{"compound": "HfTiWSi6", "space_group": "P2, no. 3", "method": "PET-OMAD-S (machine-learned potential)", "shear modulus (VRH average) [GPa]": 114.3, "VRH-averaged elastic modulus E [GPa]": 277.3, "Voigt-Reuss-Hill Poisson ratio ν_VRH": 0.213, "longitudinal sound velocity vl (polycrystalline) [km/s]": 6.467, "S-wave velocity of the polycrystalline material [km/s]": 3.904, "Debye temperature from elastic wave velocities [K]": 530.2}
{"compound": "HfSiO4", "space_group": "F-43m", "method": "PBE", "V/N [A^3/atom]": 23.1, "measured": "HfSiO4 (I41/amd): volume 10.73 Å³/atom (diffraction)"}
{"compound": "Ga5AlP5As", "space_group": "Cm", "system": "at 1.5 GPa", "method": "r2SCAN+rVV10", "calculated bandgap [eV]": 0.79}
{"compound": "WSnS3Se", "space_group": "P3m1, no. 156", "method": "PBE+D3(BJ)", "DOS within ~0.2 eV of EF [states/eV per atom]": 0.279, "shear modulus (VRH average) [GPa]": 21.72, "VRH-averaged elastic modulus E [GPa]": 56.67, "elastic modulus C11 [GPa]": 140.0, "elastic modulus C12 [GPa]": 37.54, "elastic modulus C13 [GPa]": 24.27}
{"compound": "SrCaTiSnO6", "space_group": "I-4, no. 82", "system": "(100) in-plane biaxial strain of -1.5%, no out-of-plane cell relaxation", "method": "LDA", "remark": "doubtful", "average electron effective mass [m_0]": 0.69}
{"compound": "Tl2Y2S3O", "space_group": "Pm, no. 6", "system": "under biaxial strain of +2% in the (001) plane", "method": "WC", "calculated minimum direct band gap [eV]": 1.831}
{"compound": "MoSeTe", "system": "freestanding sheet, biaxially strained in plane by +1.5%", "method": "CHGNet 0.3.0 (machine-learned potential)", "strain energy [meV/atom]": 2.841, "mean normal membrane stress (tension positive) [N/m]": 0.689}
{"compound": "ordered NiGe0.25Si0.75", "space_group": "Pm, no. 6", "system": "under biaxial strain of +3% in the (001) plane", "method": "PBE", "DOS within ~0.2 eV of EF [states/eV per atom]": 0.278, "mean in-plane stress σ∥ (positive = tensile) [GPa]": 6.923}
{"compound": "Cs2LiBiBr6", "space_group": "Fm-3m, no. 225", "system": "-1% [111] uniaxial strain", "method": "MACE-MPA-0 (machine-learned potential)", "strain energy [meV/atom]": 0.248, "longitudinal stress in uniaxial tension (+) or compression (−) [GPa]": -0.220}
{"compound": "Sc3In2AlN6", "space_group": "C2/m, no. 12", "method": "LDA", "average electron effective mass [m_0]": 0.56}
{"compound": "TlAlBi2", "space_group": "P4/mmm", "method": "PBEsol", "remark": "doubtful: it includes the strain energy of another functional's geometry", "formation enthalpy [eV per atom]": 0.18}
{"compound": "gamma-P3N5", "space_group": "Imm2", "system": "-3.6% biaxial strain in the (001) plane, other dimensions held", "method": "PBE+D3(BJ)", "mh* (harmonic average over directions) [m_0]": 0.998}
{"compound": "NbNiSi", "space_group": "F-43m, no. 216", "method": "revPBE", "DOS within ~0.2 eV of EF [states/eV per atom]": 0.976, "avg. Fermi velocity vF [10⁵ m/s]": 3.021}
{"compound": "TaCo15Al4", "space_group": "P4/mmm, no. 123", "method": "PBE", "V/N [A^3/atom]": 11.5}
{"compound": "ordered Zr0.25Ti0.75N", "space_group": "C2/m, no. 12", "method": "GFN1-xTB (tight binding)", "V/N [A^3/atom]": 9.4}
{"compound": "WO3", "space_group": "Cmcm, no. 63", "system": "+2.4% [001] uniaxial strain", "method": "PBE", "remark": "doubtful", "mh* (harmonic average over directions) [m_0]": 1.718}